{"compound": "Pt2VNiGe2", "space_group": "P-4m2", "method": "DFT-LDA", "remark": "doubtful: it includes the strain energy of another functional's geometry", "enthalpy of formation [eV per atom]": -0.25}
{"compound": "Al6SSe5", "space_group": "P3m1", "method": "r2SCAN+D3(BJ)", "enthalpy of formation [eV per atom]": -0.85}
{"compound": "RuGa2", "space_group": "P4/mmm", "method": "MACE-MPA-0 (machine-learned potential)", "enthalpy of formation [eV per atom]": -0.25, "measured": "RuGa2 (Fddd): formation enthalpy -0.4249 eV/atom (powder, high-temperature direct synthesis calorimetry)"}
{"compound": "Ta4V5", "space_group": "I4/mmm", "method": "WC", "remark": "doubtful: it includes the strain energy of another functional's geometry", "enthalpy of formation [eV per atom]": 0.04}